Benchmark for C14H10O2N2Cl2 (P-1)

### Volume
| source | value | notes |
|---|---|---|
| r2SCAN+rVV10 | 10.32 Å³/atom | calculated |
| experiment | 10.95 Å³/atom | 296 K, diffraction |
| experiment | 11.45 Å³/atom | 293 K, diffraction |